DFT results

According to GGA-PBEsol, Bi<sub>3</sub>Br<sub>2</sub>Ca<sub>6</sub>Cl [P31m, trigonal] (remark: doubtful) has a hole mass (harmonic mean over directions) of 0.659 m_e.

At the SevenNet-l3i5 (machine-learned potential) level, C<sub>2</sub>SiTa [P3m1, trigonal] (-3.6% strain along [0001], no Poisson relaxation) shows an energy relative to the unstrained cell of 18.51 meV/atom and a uniaxial stress, positive in tension of -13.89 GPa.

According to MS2, Li<sub>2</sub>NbO<sub>6</sub>Ta [P4/m, tetragonal] has a mean electron mass of 0.46 m_e.

At the GGA-PBEsol level, Bi<sub>2</sub>O<sub>5</sub> [Cmmm, orthorhombic] shows a density of 6.973 g/cm³, a mean distance to the nearest neighbour of 2.101 Å, a lattice constant a of 4.192 Å, a lattice constant b of 13.99 Å, a lattice constant c of 4.045 Å and a mean distance from the Bi site to its 6 nearest neighbours of 2.133 Å.

At the GGA-PBE level, FeMgO<sub>2</sub> [P4/mmm, tetragonal] shows a volume of 10.3 Å³/atom.

According to DFT-LDA, Si2N2O [Cmc21] (-1.2% uniaxial strain along [100]) has a lowest optical phonon at the zone centre (negative if imaginary) of 174.1 cm⁻¹, a mean electronic relative permittivity of 3.369 and a long-wavelength refractive index (mean over directions) of 1.836. In the lab, unstrained Si2N2O (sinoite, Cmc21) shows a refractive index of 1.855 (at 589 nm, greatest principal value).

According to TPSS, MnFePtNi [Pmmm] has a density of states within about 0.2 eV of the Fermi level of 1.025 states/eV per atom, a spin polarisation near the Fermi level of -49.63 % and a largest spin moment on one atom of 3.383 μB.

At the GGA-PBEsol level, ZrO2 [Pca21] shows an energy relative to the fluorite structure of -19.67 meV/atom.

According to MACE-MPA-0 (machine-learned potential), BiLiO<sub>3</sub> [R3c, rhombohedral] has a shear modulus (Hill average) of 50.32 GPa, a Young's modulus (Hill average) of 124.9 GPa, an elastic constant C11 of 143.4 GPa, an elastic constant C12 of 41.23 GPa, an elastic constant C13 of 50.04 GPa and an elastic constant C33 of 155.4 GPa.

According to PET-OMat-S (machine-learned potential), CTi [P6<sub>3</sub>/mmc, hexagonal] (biaxially strained by +2% in the (10-10) plane) has a volume of 12.4 Å³/atom. In the lab, unstrained CTi (Fm-3m) shows a volume of 10.13 Å³/atom (diffraction).

According to HSE, CdTe<sub>5</sub>Zn<sub>4</sub> [I-4m2, tetragonal] has a calculated band gap of 1.80 eV.

According to PET-OMat-S (machine-learned potential), MnNi<sub>2</sub>Sb [P4/mmm, tetragonal] (33% unlike-species pairs, P4/mmm ordering) has an energy relative to the Fm-3m order of 113.0 meV/atom.

At the GGA-PBE level, K<sub>4</sub>O<sub>4</sub>Pb [P-1, triclinic] (pressurized to 0.5 GPa) shows a calculated band gap of 1.75 eV.

According to GGA-PBE, B<sub>2</sub>Ta [P6<sub>3</sub>/mmc, hexagonal] has a volume of 9.8 Å³/atom. In experiments on B2Ta (P6/mmm), the volume is 8.81 Å³/atom (diffraction).

At the GGA-PBEsol level, CuS<sub>3</sub>SeTeY<sub>3</sub> [P-6, hexagonal] shows a density of 3.391 g/cm³, a mean distance to the nearest neighbour of 2.454 Å, a lattice constant a of 9.134 Å, a lattice constant c of 4.290 Å and a mean distance from the Cu site to its 3 nearest neighbours of 2.182 Å.

At the MACE-MPA-0 (machine-learned potential) level, CdZnSSe [Pmm2] shows a volume of 24.8 Å³/atom.